Computed values

At the PBEsol level, Ge4Ni3PtRu3 (P3m1, no. 156) ((0001) plane strained biaxially by -0.75%) shows a strain perpendicular to the (0001) plane of 0.854 %. At the PBEsol level, Sr2HfTiO6 (I4/m) (remark: doubtful: it includes the strain energy of another functional's geometry) shows a ΔHf of -3.36 eV atom⁻¹. At the r2SCAN level, AlGaO6Sc2 (P-6m2, no. 187) shows a harmonic average of the effective mass of holes over crystal directions of 1.148 m₀. According to SevenNet-0 (machine-learned potential), 3R-AlCuO2 has a cell volume per atom of 10.2 Å³ per atom. Measurements on it find a volume of 10.04 Å³/atom (diffraction). At the r2SCAN level, C2HgTi2 (P4mm, no. 99) shows a density of states within about 0.2 eV of the Fermi energy of 0.258 states/eV per atom. According to PBEsol, G-phase Al16Co7Zr6 has a density of states within about 0.4 eV of the Fermi energy of 0.720 states/eV per atom. At the GFN1-xTB (tight binding) level, Ge3Si2Sn (Imm2, no. 44) ((001) plane strained biaxially by +1.2%) shows a cell volume per atom of 24.7 Å³ per atom. According to PBEsol, AlLa2O6Sc (C2/m, no. 12) (using the La2LuAlO6 cell parameters) has a calculated band gap Eg of 3.88 eV. According to SevenNet-0 (machine-learned potential), Li2NbSe6Ta (R3, no. 146) has an elastic constant C44 of 6.33 GPa, a Poisson's ratio (Voigt–Reuss–Hill average) of 0.245, a polycrystalline longitudinal sound velocity of 2.066 km/s, a shear sound speed (polycrystalline) of 1.200 km/s and a Debye temperature ΘD from the average sound velocity of 139.4 K. At the GW (G0W0@PBE) level, tetragonal scheelite INaO4 shows a calculated min. direct gap of 4.364 eV. According to PBE+D3(BJ), PtS4Sn (C2/m, no. 12) has a harmonic average of the effective mass of holes over crystal directions of 0.865 m₀. At the PBE level, GaMo6P (Pm-3, no. 200) shows a density of states within about 0.2 eV of the Fermi energy of 0.441 states/eV per atom.